Q: What does DFT (PBEsol) give for tetragonal ordered Mg₀.₅Cd₀.₂₅Zn₀.₂₅Te in P4̄m2?
A: The average electron effective mass is 0.12 m0.

Q: What does HSE06 hybrid DFT give for monoclinic Tl₂PbBr₂I₂ in C2/m?
A: The density is 5.998 g/cm³, the mean distance to the closest neighbouring atom is 3.196 angstrom, the a-axis lattice constant is 17.04 angstrom, the lattice constant b is 4.489 angstrom, the lattice constant c is 8.095 angstrom and the lattice angle β of the conventional cell is 112.9 deg.

Q: What does r2SCAN meta-GGA give for orthorhombic SbTaO₄ in Pnc2 (remark: doubtful)?
A: The average electron effective mass is 2.05 m0.

Q: What does HSE06 hybrid DFT give for cubic Ag₃AsSe₄ in P4̄3m ((111) in-plane biaxial strain of -1.6%)?
A: The volume per atom is 26.2 Å^3/atom.

Task: estimate the DFT (PBEsol) result for hexagonal HgS in P6₃mc (remark: without LO-TO splitting).
Answer: top zone-centre optical mode 285 1/cm
In experiments on HgS (P3121), the highest zone-centre phonon is 342 cm⁻¹ (Raman and infrared spectroscopy).

Task: estimate the DFT (PBEsol) result for orthorhombic MoAu in Pmmn.
Answer: ΔEf 0.18 eV per atom

Q: What does DFT (PBEsol) give for Ca3ZnN2O in P4/mmm?
A: The bulk modulus K is 95 GPa.

Task: estimate the r2SCAN+rVV10 result for trigonal ZrVS₃Se in P3m1.
Answer: min. optical phonon freq. at Γ (imag. as negative) -73.70 1/cm

Task: estimate the HSE06 hybrid DFT result for monoclinic ordered Ba₀.₂Sr₀.₄Ca₀.₄O in C2/m.
Answer: calculated energy band gap 4.47 eV

Task: estimate the LDA+SOC result for rhombohedral ordered YTe₀.₅S₀.₅ in R3̄m.
Answer: calculated energy band gap 0.00 eV

Q: What does SCAN+rVV10 give for monoclinic Sb₂BiPTe₂Se₄ in Cm (remark: doubtful)?
A: The directional harmonic mean hole mass ⟨1/mh*⟩⁻¹ is 0.242 m0.

Task: estimate the HISS result for tetragonal Be₄CdTe₅ in I4̄m2 (remark: without LO-TO splitting).
Answer: top zone-centre optical mode 531 1/cm

Q: What does DFT (PBEsol) give for monoclinic CsRbPb₂STe₂ in Cm?
A: The min. optical phonon freq. at Γ (imag. as negative) is 17.99 1/cm.

Task: estimate the r2SCAN meta-GGA result for monoclinic Cd₂Mg₄S₅O in Cm.
Answer: mean electronic dielectric constant ε∞ 4.326 and orientationally averaged refractive index in the long-wavelength limit 2.080

Task: estimate the DFT (PBEsol) result for rhombohedral B₇NP₆ in R3.
Answer: ΔEf -0.42 eV per atom

Q: What does HISS give for tetragonal MnGaSn in I4mm ((001) in-plane biaxial strain of +1%)?
A: The density of states within about 0.4 eV of the Fermi energy is 0.367 states/eV per atom and the maximum local spin moment is 4.601 Bohr magnetons.